Calculated properties

Crystal & Symmetry & System & Theory & Remark & Result & measured \\
\hline
Nd$_2$O$_2$CN$_2$ & P-3m1 & at 300 K & r²SCAN & - & v$_{median}$ of heat carriers along the axis of smallest κ 2.4 km s⁻¹; median phonon lifetime (heat-carrying modes, minimum-κ direction) 16 ps & - \\
NiP$_2$S$_6$ & C2 & at 300 K & r²SCAN+rVV10 & - & median free path of the heat carriers 69 nm; κ-weighted median phonon speed 3.1 km s⁻¹; median τ$_{ph}$ (heat carriers) 19 ps & - \\
In$_2$S$_3$ & Fddd & - & HSE06 & - & electronic contribution to the dielectric constant 6.84; n 2.61; birefringence 0.049; normal-incidence reflectivity from ε$_∞$ 0.200; α$_e$ 18.2 Å³ per formula unit & In2S3 (β, I41/amd): electronic permittivity = 6.5 (300 K, n-type); In2S3 (γ, P-3m1): refractive index = 3.06 (300 K, As-doped) \\
Ga$_7$InN$_8$ & Cm & - & r²SCAN & - & maximum Pockels coefficient r$_{max}$ 0.75 pm/V; maximum n³r 10.5 pm/V; largest electro-optic n³r normalised to the permittivity along the field 0.95 pm/V & - \\
AgTbTe$_2$ & P-42$_1$m & - & r²SCAN+rVV10 & - & rms vibrational amplitude of silver along a single axis at T = 298 K 0.159 Å; rms vibrational amplitude of terbium along a single axis at T = 298 K 0.107 Å; rms vibrational amplitude of tellurium along a single axis at T = 298 K 0.109 Å & - \\
Sc2MgGe2 & P4/mbm & - & r²SCAN & - & phonon cutoff energy 38 meV & - \\
Na$_2$Ba$_2$B$_{10}$O$_{19}$H$_2$ & C2 & at 600 K & r²SCAN & - & grain-interior phonon thermal conductivity parallel to a at 100 nm grain size 1.9 W/(m·K); lattice thermal conductivity along the b axis within a single 100 nm grain 1.6 W/(m·K); phonon thermal conductivity in the c direction inside one 100 nm grain 1.1 W/(m·K) & - \\
NaTiO$_5$As & P2$_1$/c & - & r²SCAN & - & mean force-constant self-term for Na 47 N/m; mean force-constant self-term for Ti 371 N/m; mean force-constant self-term for As 774 N/m; mean force-constant self-term for O 260 N/m & - \\
LuOBr & P4/nmm & positive charge carriers (holes) & r²SCAN + spin-orbit coupling & - & Seebeck coefficient at 300 K and a carrier concentration of 1e+18 cm⁻³ 577 μV K⁻¹; Seebeck coefficient at 300 K and a carrier concentration of 1e+19 cm⁻³ 381 μV K⁻¹; Seebeck coefficient at 300 K and a carrier concentration of 1e+20 cm⁻³ 205 μV K⁻¹; Seebeck coefficient at 300 K and a carrier concentration of 1e+21 cm⁻³ 71 μV K⁻¹ & - \\
SrCl$_2$·6H$_2$O & P321 & positive charge carriers (holes) & HSE06 + spin-orbit coupling & - & Seebeck coefficient at 600 K and a carrier concentration of 1e+18 cm⁻³ 764 μV K⁻¹; Seebeck coefficient at 600 K and a carrier concentration of 1e+19 cm⁻³ 565 μV K⁻¹; Seebeck coefficient at 600 K and a carrier concentration of 1e+20 cm⁻³ 367 μV K⁻¹; Seebeck coefficient at 600 K and a carrier concentration of 1e+21 cm⁻³ 171 μV K⁻¹ & - \\
InPt$_2$Y & P6$_3$/mmc & - & r²SCAN & - & rms vibrational amplitude of yttrium along a single axis at T = 0 K 0.039 Å; rms vibrational amplitude of platinum along a single axis at T = 0 K 0.033 Å; rms vibrational amplitude of indium along a single axis at T = 0 K 0.037 Å & - \\
NaLiBeF4 & Pnma & - & r²SCAN & - & rms vibrational amplitude of sodium along a single axis at T = 0 K 0.064 Å; rms vibrational amplitude of lithium along a single axis at T = 0 K 0.094 Å; rms vibrational amplitude of beryllium along a single axis at T = 0 K 0.063 Å; rms vibrational amplitude of fluorine along a single axis at T = 0 K 0.065 Å & - \\
orthorhombic SiAs$_2$ & Pbam & - & r²SCAN+rVV10 & - & E$_{form}$ -0.10 eV/atom & formation enthalpy = -11.1 kJ/mol, or -0.03835 eV/atom (298 K, direct synthesis drop calorimetry) \\
CsSiP$_2$O$_7$F & P2$_1$ & - & r²SCAN & - & maximum clamped-film piezoelectric constant e$_{31}$,f 0.22 C/m²; energy-harvesting figure of merit FOM_max 0.99 GPa & - \\
CdCu$_2$SiTe$_2$Se$_2$ & Fmm2 & positive charge carriers (holes) & r²SCAN + spin-orbit coupling & The undoped crystal's own electrons and holes change the coefficient by 10 μV/K or more up to 10¹⁸ per cm³ at 600 K and up to 10¹⁹ at 900 K, and the second set's often at heavier doping and lower temperature too. Those values, of which some even have their sign reversed, hang on the gap, and on giving electrons and holes the same relaxation time. r2SCAN usually makes a gap too narrow. HSE06 gives these bands a gap of 1.08 eV & Seebeck coefficient at 300 K and a carrier concentration of 1e+18 cm⁻³ 426 μV K⁻¹; Seebeck coefficient at 300 K and a carrier concentration of 1e+19 cm⁻³ 243 μV K⁻¹; Seebeck coefficient at 300 K and a carrier concentration of 1e+20 cm⁻³ 118 μV K⁻¹; Seebeck coefficient at 300 K and a carrier concentration of 1e+21 cm⁻³ 71 μV K⁻¹ & - \\
PaCs$_2$F$_7$ & C2/c & - & r²SCAN & - & electronic contribution to the dielectric constant 2.49; ionic contribution to the dielectric constant 8.36; n 1.58; birefringence 0.009; normal-incidence reflectivity from ε$_∞$ 0.050; α$_e$ 14.7 Å³ per formula unit & - \\